With MN12-SX, we obtain for PbSSeSr (space group R3m) a theoretical E_gap of 2.48 eV. With HSEsol, we obtain for BaFNSr (space group R3m) a theoretical minimum vertical band gap of 2.971 eV. Calculations on MgNaO2Rb (space group C2/c) with HSE06 yield a m_e* of 0.36 mₑ. Calculations on Sr2Fe2OS2H2 (space group I4/mmm) with PBEsol yield a volume of 14.9 Å³ per atom. Calculations on GeLa2Ni3 (space group P-6m2) (ε_biax = +1% in the (0001) plane, all other strains zero) with r2SCAN (remark: without LO-TO splitting) yield a maximum zone-center phonon frequency (no LO-TO splitting) of 225 1/cm. Calculations on LaInSe3 (space group Pnma) with PBEsol (remark: doubtful) yield a low-frequency dielectric constant of 29.3. Calculations on Ga2GdIr2 (space group I4/mmm) (uniaxial [001] strain of +2%, laterally clamped) with PBEsol+SOC yield a theoretical E_gap of 0.00 eV. Calculations on LaZn (space group Pm-3m) with LDA yield a volume of 24.2 Å³ per atom. When it is measured, the volume is 26.37 Å³/atom (diffraction).